Task: estimate the HSE06 result for AcAgO2 [P6_3/mmc, no. 194].
Answer: calculated E_g 4.0 eV

Experiment gives YOs2 (P63/mmc) a Debye temperature of 291 K (hexagonal Laves C14, MgZn2-type, calorimetric, low-temperature heat capacity).
Task: estimate the r²SCAN result for C14 YOs2 (remark: metallic, and in good metals electrons carry most of the heat).
Answer: B/G ratio 4.47, speed of longitudinal sound waves 4.48 km/s, transverse wave speed c_T 1.86 km/s, average sound velocity 2.10 km/s, Debye temperature 240 K and minimum lattice thermal conductivity κ_min 0.67 W/(m K)